Simulation summary

Crystal; Symmetry; Method; Remark; Result; experiment
Ge1 In1 Na1 S4; I-4; WC; doubtful; hole conductivity effective mass (directional harmonic mean) 1.110 m_0; -
Bi2 S1 Sb2 Te5; R3m; LDA; doubtful: it includes the strain energy of another functional's geometry; ΔHf -0.2 eV per atom; -
wurtzite MgS; -; HSE12s; -; calculated energy band gap 4.6 eV; -
Cd5SeTe4; I-4m2; HSE; -; "calculated direct band gap 1.409 eV; polycrystalline shear modulus in the Voigt-Reuss-Hill approximation 15.06 GPa; aggregate Young's modulus Y (VRH) 40.30 GPa; second-order elastic constant C11 65.94 GPa; second-order elastic constant C12 23.58 GPa; second-order elastic constant C13 35.24 GPa"; Cd5SeTe4 (alloy, F-43m): band gap 1.43 eV (photoluminescence)